Simulation summary

Compound, Symmetry, System, experimental value, Functional, Mean atomic volume [Å³ per atom]
ZnGePAs, R3m, P = 4 GPa, -, PET-OMat-S (machine-learned potential), 20.9
Al6Ga3ZrHf2, Fmmm, P = 2 GPa, -, r²SCAN, 16.9
NbTaSrBa3Se9, P3m1, -, -, MACE-MPA-0 (machine-learned potential), 31.9
Cd4HgSe2Te3, R3m, -, -, vdW-DF, 34.9
strontium carbonate, R3m, ε_biax = -0.75% in the (11-20) plane, unstrained SrCO3 (Pnma): volume = 12.76 Å³/atom (diffraction), MS0, 13.0
TaLaAs, P4/nmm, -, -, r²SCAN, 22.9
RuCu2Al2, P3m1, -, -, HSE, 14.6
ZrRh2Cu, Fm-3m, -, -, HISS+SOC, 14.9
MoTi5, P-3m1, -, -, EAM (force field), 17.4
MgCdS2, Cm, -, -, PET-MAD-S 1.6 (machine-learned potential), 24.0
HfZrTi2S8, P3m1, -2% uniaxial strain along [11-20], -, rVV10, 21.0
CaPdTe, F-43m, -, -, MS1, 24.4
KTl2NbSe4, I-42m, -, -, vdW-DF-cx, 30.8
ordered Cd0.25Zn0.75S, P3m1, -, -, Stillinger-Weber (force field), 21.0
Zr3Te, Pm-3n, -, -, PET-OMAD-S (machine-learned potential), 21.2
RhTaGe, F-43m, -, -, MS-PBEl, 17.4
Ti4SiC2As, P-6m2, -, -, vdW-DF2, 14.0
ordered In0.2Al0.8P, R3m, ε_biax = +1% in the (0001) plane, -, r²SCAN, 21.8
In5Al2Sb7, I-4m2, -, -, GGA-PBEsol, 33.0
half-Heusler IrTiAs, -, ε_biax = -0.5% in the (001) plane, -, GGA-PBEsol, 16.9
ScAgGa, Imm2, -, -, MS-B86bl, 18.6
wurtzite zinc oxide, -, ε_biax = -2% in the (10-10) plane, "unstrained ZnO (P63mc): volume = 11.90 Å³/atom (293 K, diffraction)", GGA-PBEsol, 11.6
Co4V4SiGe3, P-43m, -, -, SevenNet-0 (machine-learned potential), 13.9
Ta10ZrV, C2/m, -, -, r²SCAN+rVV10, 17.8
ZnMgBa6S8, R32, -, -, GGA-PBEsol, 28.4
Mg2C, Fm-3m, +3% biaxial strain in the (001) plane, -, BLYP, 14.6
AgZr4Hf, P4/mmm, -, -, r²SCAN, 22.1
Al3GaBAs5, R3m, -, -, r²SCAN, 21.1
NaLaOTe, P4/nmm, -, -, BEEF-vdW, 24.6
IrCsO2, P-3m1, -, -, HSE, 15.3
AgPdZn3, C2/c, P = 7.5 GPa, -, HSE, 14.2
Cu3Ni, Cmmm, -, -, LDA, 10.7